Simulation summary

Y3Ag2, (100) slab, about 8 Å thick, with Cu for the outermost Ag
functional: GGA-PBE
calculated band gap: 0.00 eV

ordered In0.5Ga0.5N(11-20) surface (No. 160), 10.2 Å film
functional: HSE06@PBE
calculated band gap: 1.40 eV
expt.: In0.5Ga0.5N (alloy, wurtzite, P63mc): band gap = 1.75 eV (film, 295 K, optical absorption)

AuZr2(001) surface (No. 139), 11.4 Å film
functional: LDA
mean distance to the nearest neighbour: 2.908 Å
distance between the film's outermost nuclei: 9.209 Å
shortest distance between two atoms: 2.905 Å

MgCu2GeTe4 (No. 82)
functional: GGA-PBE
calculated gap between filled and empty levels: 0.000 eV

tantalum disilicide, (0001) slab, about 9 Å thick, with W for the outermost Ta
functional: LDA
density of states within about 0.2 eV of the Fermi level: 0.600 states/eV per atom

GST124, neutral Te vacancy (next to 3 Ge) in a sheet, 28-atom cell
functional: GGA-PBE
remark: doubtful
work function: 4.15 eV

Li2AgSn2 (I41/amd), (001) surface, 5.0 Å film
functional: PBE+D3(BJ)
density of states within about 0.2 eV of the Fermi level: 0.643 states/eV per atom

Au3Mg2(0001) surface (No. 164), 11.2 Å film
functional: LDA (VWN)
remark: doubtful: it includes the strain energy of another functional's geometry
surface energy: 0.83 J/m²

BiSbSe3 (R3m), sheet, 2 layers
functional: r²SCAN+rVV10
calculated smallest direct gap: 0.560 eV

BaCaZr2O6 (Imm2), (100) surface, 11.7 Å film
functional: GGA-PBEsol
mean distance to the nearest neighbour: 2.101 Å
distance between the film's outermost nuclei: 10.42 Å
shortest distance between two atoms: 1.918 Å

ThCr2Si2-type SrCo2P2(101) surface, 10.6 Å film
functional: GGA-PBEsol
density of states within about 0.2 eV of the Fermi level: 0.643 states/eV per atom
largest spin moment on one atom: 0.000 μB

MgZn2O3(001) surface (No. 71), 4.5 Å film
functional: GGA-PBEsol
mean distance to the nearest neighbour: 2.078 Å
distance between the film's outermost nuclei: 2.873 Å
shortest distance between two atoms: 2.076 Å

KZnBi(100) surface (No. 129), 7.1 Å film
functional: LDA
remark: doubtful: it includes the strain energy of another functional's geometry
surface energy: 0.38 J/m²

Y2Sc4AlGaN8 (No. 65)
functional: PET-OMAD-S (machine-learned potential)
elastic Debye temperature: 724.1 K

ZnTe (F-43m)
functional: LDA+U
calculated smallest direct gap: 1.469 eV
expt.: band gap = 2.25 eV (cubic, 300 K)

Mg3CdZn2O6 (No. 156), N substitutional on O (next to 3 Cd and 1 Mg), 4.17% N
functional: LDA
lattice constant a: 3.259 Å
lattice constant c: 15.85 Å
mean distance from the doped site to its 4 nearest neighbours: 2.089 Å
change in volume per atom: 0.124 %

WReO6 (No. 225), vanadium substitutional on W, 1 in 4
functional: PET-MAD-S 1.6 (machine-learned potential)
substitution energy: 0.61 eV

3R-molybdenum disulphide (No. 160), two-dimensional (2D) nanosheet, 3 layers
functional: HSE06@PBE
remark: doubtful: the step to a band edge, which was taken from another method's bands, may not hold here
electron affinity: 3.93 eV
expt.: MoS2 (P63/mmc): electron affinity = 4 eV

HfTiSi(001) surface (No. 63), 8.6 Å film
functional: GGA-PBEsol
work function: 3.91 eV

aluminum tantalate, (001) slab, about 10 Å thick, with Te for the outermost O
functional: HSEsol
electron affinity: 4.14 eV

RuTeSe (No. 198)
functional: GGA-PBEsol
density: 8.773 g/cm³
mean distance to the nearest neighbour: 2.539 Å
lattice constant a: 6.153 Å
mean distance from Te to its 4 nearest neighbours: 2.608 Å
mean distance from Se to its 4 nearest neighbours: 2.547 Å

ordered Ge0.75Si0.25O2 (No. 5), Sb substitutional on Ge (site 2 of 2), 1 in 6
functional: r²SCAN
lattice constant a: 7.253 Å
lattice constant b: 6.910 Å
lattice constant c: 7.424 Å
mean distance from the doped site to its 4 nearest neighbours: 1.976 Å
change in volume per atom: 6.605 %

tantala (No. 55), Nb substitutional on Ta, 1 in 8
functional: HSE06@PBE
calculated widest gap near the Fermi level: 4.762 eV
calculated gap between filled and empty levels: 4.762 eV
expt.: undoped Ta2O5 (phase not stated): band gap = 4.0 eV

PtNiGe2(100) surface (No. 31), 3.6 Å film
functional: vdW-DF-cx
remark: doubtful: it includes the strain energy of another functional's geometry
surface energy: 1.25 J/m²